Formula & Symmetry & Case & Method & Remark & Result & experimental value \\
\hline
Fe$_{3}$Co$_{2}$ & I4/mmm, No. 139 & - & r2SCAN & - & interband ε2 (0.5 eV) 16; interband ε2 (0.75 eV) 13; interband ε2 (1 eV) 17; interband ε2 (1.25 eV) 21; interband ε2 (1.5 eV) 20; interband ε2 (2 eV) 16 & - \\
FeIn$_{2}$O$_{4}$ & I4$_{1}$/amd, No. 141 & - & r2SCAN+U & - & electrons per atom (filled shells, Fe 3d) 6.2; band centre from the valence band top (filled shells, Fe 3d) -3.59 eV; electrons per atom (filled shells, In 5s) 0.5; band centre from the valence band top (filled shells, In 5s) -6.25 eV; electrons per atom (filled shells, In 5p) 0.7; band centre from the valence band top (filled shells, In 5p) -4.64 eV & - \\
C$_{11}$H$_{6}$ClMnO$_{4}$S & P-1, No. 2 & - & r2SCAN+rVV10 & - & elastic constant (C44) 11.3 GPa; elastic constant (C55) 6.5 GPa; elastic constant (C66) 5.6 GPa; elastic constant (C14) 1.7 GPa; elastic constant (C15) -0.8 GPa; elastic constant (C16) 2.0 GPa & - \\
C$_{9}$H$_{10}$O$_{3}$ & P2$_{1}$, No. 4 & - & r2SCAN+rVV10 & - & mean Bader charge (C) 0.28 e; mean Bader charge (H) 0.12 e; mean Bader charge (O) -1.22 e & - \\
Hf2ZrMn9 & R-3m & - & r2SCAN & - & elastic constant (C11) 183 GPa; elastic constant (C12) 17.1 GPa; elastic constant (C13) 34.0 GPa; elastic constant (C33) 188 GPa; elastic constant (C44) 67.9 GPa; elastic constant (C14) 3.2 GPa & - \\
K$_{3}$Fe$_{2}$Br$_{8}$ & P-1, No. 2 & - & r2SCAN+U+rVV10 & - & nearest neighbours (Fe–Br) 2.38 Å; nearest neighbours (K–Br) 3.19 Å & - \\
BaCO$_{3}$ & R3m, No. 160 & - & r2SCAN & - & distance to the next valence band 1.09 eV & - \\
Sc$_{3}$Ru$_{5}$Si$_{2}$ & P4/mbm, No. 127 & - & r2SCAN & - & energy of formation -0.69 eV/atom & - \\
RhPd$_{2}$Au & R-3m, No. 166 & - & r2SCAN & - & permittivity at 633 nm (ε1) -15; permittivity at 633 nm (ε2) 23 & - \\
Na2InVCl6 & P1 & - & r2SCAN+U+rVV10 shifted to the HSE06 gap & - & theoretical onset above band gap 0.07 eV; onset of direct absorption at 10 per μm 1.96 eV; direct absorption at 589 nm 21 per μm; efficiency of an ideal solar cell 0.5 μm thick by direct absorption 19.0 % & - \\
RaCoP$_{2}$O$_{7}$ & P-1, No. 2 & - & r2SCAN+U & - & energy of formation -2.62 eV/atom & - \\
Cs$_{2}$B$_{12}$Br$_{12}$ & R-3, No. 148 & - & r2SCAN+rVV10 shifted to the HSE06 gap & - & refractive index at long wavelengths 1.86; electronic permittivity 3.44; refractive index at 589 nm 1.89; birefringence at long wavelengths 0.001; birefringence at 589 nm 0.001; Abbe number 35 & - \\
Nb$_{3}$W$_{4}$Cr & P4/mmm, No. 123 & - & r2SCAN & metallic, and in good metals electrons carry most of the heat & bulk over shear modulus 2.71; longitudinal sound speed 5.24 km/s; transverse sound speed 2.61 km/s; mean sound speed 2.93 km/s; Debye temperature 345 K; minimum lattice thermal conductivity 0.91 W/(m K) & - \\
Nb$_{10}$Sn$_{7}$ & P-31m, No. 162 & 119Sn Mössbauer parameters & r2SCAN & - & mean isomer shift against CaSnO3 or SnO2 1.61 mm/s & - \\
PbCd(SeO$_{3}$)$_{2}$ & R-3, No. 148 & - & r2SCAN shifted to the HSE06 gap & - & refractive index at long wavelengths 2.04; electronic permittivity 4.14; refractive index at 589 nm 2.09; birefringence at long wavelengths 0.125; birefringence at 589 nm 0.129; Abbe number 25 & - \\
WNiRhPt & I-4m2, No. 119 & - & r2SCAN & metallic, and in good metals electrons carry most of the heat & electronic thermal conductivity by Wiedemann Franz at 300 K 57 W/(m K); bulk over shear modulus 2.22; longitudinal sound speed 5.42 km/s; transverse sound speed 2.87 km/s; mean sound speed 3.21 km/s; Debye temperature 400 K; minimum lattice thermal conductivity 1.1 W/(m K) & - \\
Mg$_{7}$Cu$_{2}$Ga$_{2}$ & C2/m, No. 12 & - & r2SCAN & - & permittivity at 633 nm (ε1) -27; permittivity at 633 nm (ε2) 22 & - \\
CaCuAgGe2 & I-4m2 & - & r2SCAN & - & energy of formation -0.33 eV/atom & - \\
Sc4Ru3Si & P4/mmm & - & r2SCAN & - & elastic constant (C11) 231 GPa; elastic constant (C12) 96.0 GPa; elastic constant (C13) 89.7 GPa; elastic constant (C33) 220 GPa; elastic constant (C44) 59.0 GPa; elastic constant (C66) 60.0 GPa & - \\
Pt$_{2}$Au$_{13}$ & P-1, No. 2 & - & r2SCAN & - & electrons per atom (filled shells, Pt 5d) 9.2; band centre from the Fermi level (filled shells, Pt 5d) -2.48 eV; electrons per atom (filled shells, Au 5d) 9.8; band centre from the Fermi level (filled shells, Au 5d) -4.27 eV & - \\
BaAgAl$_{2}$ & R-3m, No. 166 & - & r2SCAN & - & mean Bader basin volume (Ba) 32.0 Å³; mean Bader basin volume (Ag) 33.0 Å³; mean Bader basin volume (Al) 21.6 Å³ & - \\
C14H10Cl4Fe2N8 & P21/c & - & r2SCAN+rVV10 & - & mean electron mass 25.00 m_e & - \\
TiNb3B4 & Pmm2 & - & r2SCAN & - & shear modulus 206 GPa; Young's modulus 488 GPa; Poisson ratio 0.19; density 6.85 g/cm³; hydrostatic bulk modulus 259 GPa; universal anisotropy index 0.08 & - \\
La$_{2}$IrPd & P2$_{1}$/m, No. 11 & - & r2SCAN & - & states at Fermi level with spin-orbit coupling 0.57 per eV per atom & - \\
Ca4Ag2AuZn & R-3m & - & r2SCAN & - & states at the Fermi level 0.75 per eV per atom & - \\
LaCu$_{9}$Al$_{2}$ & I4$_{1}$/amd, No. 141 & - & r2SCAN & - & volume 14.1 Å³/atom & - \\
C12H12Br3N2Sb & P-1 & - & r2SCAN+rVV10 & - & elastic constant (C45) 0.1 GPa; elastic constant (C46) 0.9 GPa; elastic constant (C56) -0.3 GPa & - \\
Ca2Cu(PO4)2 & P-1 & - & r2SCAN & - & elastic constant (C45) -5.9 GPa; elastic constant (C46) -3.4 GPa; elastic constant (C56) -8.6 GPa & - \\
K$_{2}$Ti$_{4}$O$_{9}$ & C2/m, No. 12 & - & HSE06 & - & theoretical least direct gap 4.88 eV; theoretical band gap with spin-orbit coupling 4.81 eV & band gap = 3.54 eV (optical absorption edge) \\
PdBr$_{3}$F & C2/m, No. 12 & - & r2SCAN & - & field gradient Vzz (F) 22.9 ×10²¹ V/m²; field gradient's asymmetry (F) 0.03 & - \\
Mn$_{2}$FeTa$_{6}$O$_{18}$ & C2/m, No. 12 & - & HSE06 & - & sizes of the largest moments within atomic spheres (Mn) 4.22 μB; sizes of the largest moments within atomic spheres (Fe) 3.49 μB & - \\
KIrV$_{2}$O$_{8}$ & C2/m, No. 12 & - & r2SCAN & - & nearest neighbours (V–O) 1.61 Å; nearest neighbours (Ir–O) 1.92 Å; nearest neighbours (K–O) 2.81 Å & - \\